Simulation summary

Calculations on a two-dimensional structure of MoSe2 (two layers, turned 180°, Se over Mo) with HSE06@PBE yield a theoretical band gap of 1.59 eV. With PBEsol, we obtain for Pb3CdSe4 (R-3m) a lattice parameter a of 4.237 angstrom, a unit-cell edge length c of 41.37 angstrom, a calculated density of 8.134 g/cc, an avg. NN distance r_NN of 2.967 angstrom and an average distance between Se and its 6 nearest neighbours of 2.995 angstrom. Calculations on a two-dimensional structure of WS2 (two layers, turned 180°, S over S) with PBE+D3(BJ) yield an ionization energy of 5.49 eV. Calculations on HfTiTa2Nb2C6 (P3m1) (1 + 1 superlattice) with r2SCAN yield an atomic volume of 11.2 A^3/atom. Calculations on In4P2SbAs (P-4m2) (1 + 1 superlattice) with r2SCAN yield an E_f of -0.31 eV/atom. With HSE06, we obtain for a two-dimensional structure of PbHgTe2 (two layers, turned 180°, Te over Te) (remark: doubtful: the k-mesh, or the interpolation on it, may be too coarse) a theoretical minimum vertical band gap of 0.863 eV. Calculations on AlBN2 (P3m1) with HSE06 yield a theoretical band gap of 5.50 eV. With PET-OMat-S (machine-learned potential), we obtain for TiTaNbC3 (P3m1) an E_f of -0.71 eV/atom. Calculations on HfSnGeSiO8 (Cmm2) (1 + 1 superlattice) with MACE-MPA-0 (machine-learned potential) yield an E_f of -2.43 eV/atom. Calculations on a sheet of SnZnSe2 (two layers, parallel, Se over Se) with HSE03 (remark: doubtful) yield an ionization energy of 6.60 eV. Calculations on BaNi2P2 (I4/mmm) with PBE yield a lattice parameter a of 3.953 angstrom, a unit-cell edge length c of 11.97 angstrom, a calculated density of 5.622 g/cc, an avg. NN distance r_NN of 2.480 angstrom and an average distance between P and its 4 nearest neighbours of 2.254 angstrom. Experiment gives it a = 3.947, c = 11.82 Å. Calculations on ZrSnSe4 (P3m1) with r2SCAN yield an effective mass of electrons of 0.47 m₀.